Calculated properties

crystal, space group, experiment, method, volume per atom [Å³/atom]
In3GaSbP3, Amm2, -, MACE-MPA-0 (machine-learned potential), 27
Ga2CS, R3m, -, PET-MAD-S 1.6 (machine-learned potential), 16
IrRuNi2Cu4Al8, Immm, -, GGA-PBE, 13
LiTaO3, C2/m, LiTaO3 (R3c): volume 10.56 Å³/atom (diffraction), GGA-PBEsol, 12
alpha-Sn, -, volume 34.19 Å³/atom (diffraction), SevenNet-l3i5 (machine-learned potential), 37
PdPt5Ga2, I4/mmm, -, GGA-PBE, 15
α-Ti, P63/mmc, volume 17.64 Å³/atom (diffraction), PET-OMat-S (machine-learned potential), 17
Sc3S2N, Immm, -, GGA-PBE, 16
Cd4Se3S, P-43m, -, Stillinger-Weber (force field), 27
Ca4SiI2Br2, P-42m, -, DFT-LDA, 36
TaWGeSi3, Amm2, -, SevenNet-l3i5 (machine-learned potential), 15
HfTi2Ta2NbN6, Pmm2, -, PET-OMAD-S (machine-learned potential), 10
Y2Se3, R-3m, -, DFT-LDA, 27
ZrO2, Pca21, volume 11.28 Å³/atom (diffraction), rigid-ion Morse (force field), 11
KNaGa3, I4/mmm, -, PET-MAD-S 1.6 (machine-learned potential), 25
Te2Se, C2, -, DFT-LDA, 29